BaNa<sub>2</sub>Rb<sub>2</sub>Sb<sub>2</sub> [#166] by r2SCAN+rVV10 shifted to the HSE06 gap → long-wavelength limit of the optical refractive index n<sub>∞</sub> 2.74, electronic part of the relative permittivity (ε<sub>el</sub>) 7.48, optical constant n at 589 nm 3.00, long-wavelength refractive-index anisotropy 0.045, optical birefringence at 589 nm 0.241, direct-transition absorption onset at α = 1 × 10⁴ cm⁻¹ 1.47 eV
SrVF6 [P-1] by r2SCAN+U shifted to the HSE06 gap → long-wavelength limit of the optical refractive index n<sub>∞</sub> 1.61, electronic part of the relative permittivity (ε<sub>el</sub>) 2.60, optical constant n at 589 nm 1.63, long-wavelength refractive-index anisotropy 0.061, optical birefringence at 589 nm 0.065, V<sub>d</sub> 42
VCrInCl<sub>6</sub> [#149] by r2SCAN+U+rVV10 shifted to the HSE06 gap → long-wavelength limit of the optical refractive index n<sub>∞</sub> 2.06, electronic part of the relative permittivity (ε<sub>el</sub>) 4.23, optical constant n at 589 nm 1.75, long-wavelength refractive-index anisotropy 0.013, optical birefringence at 589 nm 0.010, direct-transition absorption onset at α = 1 × 10⁴ cm⁻¹ 1.75 eV
ULiRbBr<sub>5</sub> [#15] by r2SCAN+U shifted to the HSE06 gap → long-wavelength limit of the optical refractive index n<sub>∞</sub> 1.73, electronic part of the relative permittivity (ε<sub>el</sub>) 2.99, optical constant n at 589 nm 1.78, long-wavelength refractive-index anisotropy 0.010, optical birefringence at 589 nm 0.003, V<sub>d</sub> 16
MnNa<sub>2</sub>I<sub>2</sub>Br<sub>2</sub> [#65] by r2SCAN+U+rVV10 shifted to the HSE06 gap → long-wavelength limit of the optical refractive index n<sub>∞</sub> 1.89, electronic part of the relative permittivity (ε<sub>el</sub>) 3.56, optical constant n at 589 nm 1.94, long-wavelength refractive-index anisotropy 0.045, optical birefringence at 589 nm 0.056, V<sub>d</sub> 25
CaAl2Si2-type BaMg2As2 [P-3m1] by r2SCAN+rVV10 shifted to the HSE06 gap → long-wavelength limit of the optical refractive index n<sub>∞</sub> 2.82, electronic part of the relative permittivity (ε<sub>el</sub>) 7.96, optical constant n at 589 nm 3.41, long-wavelength refractive-index anisotropy 0.061, optical birefringence at 589 nm 0.093, direct-transition absorption onset at α = 1 × 10⁴ cm⁻¹ 2.24 eV
AlMnNd<sub>3</sub>S<sub>7</sub> [#173] by r2SCAN shifted to the HSE06 gap → long-wavelength limit of the optical refractive index n<sub>∞</sub> 2.47, electronic part of the relative permittivity (ε<sub>el</sub>) 6.11, optical constant n at 589 nm 2.61, long-wavelength refractive-index anisotropy 0.015, optical birefringence at 589 nm 0.036, V<sub>d</sub> 13
Hf<sub>3</sub>Lu<sub>4</sub>O<sub>12</sub> [#2] by r2SCAN shifted to the HSE06 gap → long-wavelength limit of the optical refractive index n<sub>∞</sub> 1.99, electronic part of the relative permittivity (ε<sub>el</sub>) 3.97, optical constant n at 589 nm 2.02, long-wavelength refractive-index anisotropy 0.037, optical birefringence at 589 nm 0.040, V<sub>d</sub> 50
ordered LaOI<sub>0.25</sub>Cl<sub>0.75</sub> [#99] by r2SCAN+rVV10 shifted to the HSE06 gap → long-wavelength limit of the optical refractive index n<sub>∞</sub> 2.03, electronic part of the relative permittivity (ε<sub>el</sub>) 4.10, optical constant n at 589 nm 2.07, long-wavelength refractive-index anisotropy 0.037, optical birefringence at 589 nm 0.039, V<sub>d</sub> 36
OsAg<sub>2</sub>KCl<sub>8</sub> [#2] by r2SCAN+rVV10 shifted to the HSE06 gap → long-wavelength limit of the optical refractive index n<sub>∞</sub> 3.00, electronic part of the relative permittivity (ε<sub>el</sub>) 8.98, optical constant n at 589 nm 1.78, long-wavelength refractive-index anisotropy 0.795, optical birefringence at 589 nm 0.741, direct-transition absorption onset at α = 1 × 10⁴ cm⁻¹ 0.64 eV
Co<sub>2</sub>P<sub>2</sub>O<sub>7</sub> [#15] by r2SCAN+U shifted to the HSE06 gap → long-wavelength limit of the optical refractive index n<sub>∞</sub> 1.70, electronic part of the relative permittivity (ε<sub>el</sub>) 2.90, optical constant n at 589 nm 1.72, long-wavelength refractive-index anisotropy 0.057, optical birefringence at 589 nm 0.061, V<sub>d</sub> 57
C<sub>6</sub>H<sub>8</sub>Cl<sub>2</sub>N<sub>4</sub> [#15] by r2SCAN+rVV10 shifted to the HSE06 gap → long-wavelength limit of the optical refractive index n<sub>∞</sub> 1.74, electronic part of the relative permittivity (ε<sub>el</sub>) 3.03, optical constant n at 589 nm 1.78, long-wavelength refractive-index anisotropy 0.354, optical birefringence at 589 nm 0.386, V<sub>d</sub> 31
La<sub>3</sub>Ge<sub>6</sub>N<sub>11</sub> [#100] by r2SCAN shifted to the HSE06 gap → long-wavelength limit of the optical refractive index n<sub>∞</sub> 2.27, electronic part of the relative permittivity (ε<sub>el</sub>) 5.16, optical constant n at 589 nm 2.34, long-wavelength refractive-index anisotropy 0.041, optical birefringence at 589 nm 0.045, V<sub>d</sub> 25
PuTl<sub>2</sub>Br<sub>6</sub> [#162] by r2SCAN+rVV10 shifted to the HSE06 gap → long-wavelength limit of the optical refractive index n<sub>∞</sub> 2.02, electronic part of the relative permittivity (ε<sub>el</sub>) 4.10, optical constant n at 589 nm 2.26, long-wavelength refractive-index anisotropy 0.088, optical birefringence at 589 nm 0.408, direct-transition absorption onset at α = 1 × 10⁴ cm⁻¹ 1.86 eV
YFe<sub>2</sub>CmO<sub>6</sub> [#26] by r2SCAN+U shifted to the HSE06 gap → long-wavelength limit of the optical refractive index n<sub>∞</sub> 2.23, electronic part of the relative permittivity (ε<sub>el</sub>) 4.98, optical constant n at 589 nm 2.32, long-wavelength refractive-index anisotropy 0.039, optical birefringence at 589 nm 0.046, V<sub>d</sub> 19
ZnCaGe<sub>2</sub>O<sub>6</sub> [#15] by r2SCAN shifted to the HSE06 gap → long-wavelength limit of the optical refractive index n<sub>∞</sub> 1.73, electronic part of the relative permittivity (ε<sub>el</sub>) 3.00, optical constant n at 589 nm 1.76, long-wavelength refractive-index anisotropy 0.040, optical birefringence at 589 nm 0.041, V<sub>d</sub> 46
Ca<sub>4</sub>P<sub>6</sub>N<sub>12</sub>S [#217] by r2SCAN shifted to the HSE06 gap → long-wavelength limit of the optical refractive index n<sub>∞</sub> 1.92, electronic part of the relative permittivity (ε<sub>el</sub>) 3.69, optical constant n at 589 nm 1.95, V<sub>d</sub> 39, direct-transition absorption onset at α = 1 × 10⁴ cm⁻¹ 6.02 eV, computed E<sub>onset</sub> − E<sub>g</sub> 0.51 eV
AlCuI<sub>2</sub>Cl<sub>2</sub> [#5] by r2SCAN+rVV10 shifted to the HSE06 gap → long-wavelength limit of the optical refractive index n<sub>∞</sub> 1.89, electronic part of the relative permittivity (ε<sub>el</sub>) 3.58, optical constant n at 589 nm 1.94, long-wavelength refractive-index anisotropy 0.039, optical birefringence at 589 nm 0.043, V<sub>d</sub> 28
TiYO<sub>3</sub> [#9] by r2SCAN+U shifted to the HSE06 gap → long-wavelength limit of the optical refractive index n<sub>∞</sub> 2.32, electronic part of the relative permittivity (ε<sub>el</sub>) 5.38, optical constant n at 589 nm 2.59, long-wavelength refractive-index anisotropy 0.310, optical birefringence at 589 nm 0.581, direct-transition absorption onset at α = 1 × 10⁴ cm⁻¹ 1.87 eV; vs lab value: TiYO3 (Pnma): electronic permittivity = 4 (along a, 25 K, far-infrared ellipsometry)
BiRbCl<sub>4</sub> [#15] by r2SCAN+rVV10 shifted to the HSE06 gap → long-wavelength limit of the optical refractive index n<sub>∞</sub> 1.84, electronic part of the relative permittivity (ε<sub>el</sub>) 3.38, optical constant n at 589 nm 1.89, long-wavelength refractive-index anisotropy 0.067, optical birefringence at 589 nm 0.070, V<sub>d</sub> 21
Cr<sub>2</sub>PbRb<sub>3</sub>Br<sub>9</sub> [#8] by r2SCAN+U+rVV10 shifted to the HSE06 gap → long-wavelength limit of the optical refractive index n<sub>∞</sub> 2.04, electronic part of the relative permittivity (ε<sub>el</sub>) 4.15, optical constant n at 589 nm 2.44, long-wavelength refractive-index anisotropy 0.031, optical birefringence at 589 nm 0.292, direct-transition absorption onset at α = 1 × 10⁴ cm⁻¹ 1.91 eV
vacancy-ordered double perovskite Rb2HfCl6 [Fm-3m] by r2SCAN+rVV10 shifted to the HSE06 gap → long-wavelength limit of the optical refractive index n<sub>∞</sub> 1.76, electronic part of the relative permittivity (ε<sub>el</sub>) 3.09, optical constant n at 589 nm 1.79, V<sub>d</sub> 35, direct-transition absorption onset at α = 1 × 10⁴ cm⁻¹ 5.56 eV, computed E<sub>onset</sub> − E<sub>g</sub> 0.15 eV
PbCa<sub>3</sub>F<sub>2</sub> [#63] by r2SCAN shifted to the HSE06 gap with spin–orbit coupling → long-wavelength limit of the optical refractive index n<sub>∞</sub> 3.35, electronic part of the relative permittivity (ε<sub>el</sub>) 11.2, optical constant n at 589 nm 3.55, long-wavelength refractive-index anisotropy 0.639, optical birefringence at 589 nm 1.474, direct-transition absorption onset at α = 1 × 10⁴ cm⁻¹ 1.10 eV
MnSrKBr<sub>5</sub> [#15] by r2SCAN+U+rVV10 shifted to the HSE06 gap → long-wavelength limit of the optical refractive index n<sub>∞</sub> 1.69, electronic part of the relative permittivity (ε<sub>el</sub>) 2.87, optical constant n at 589 nm 1.72, long-wavelength refractive-index anisotropy 0.014, optical birefringence at 589 nm 0.016, V<sub>d</sub> 33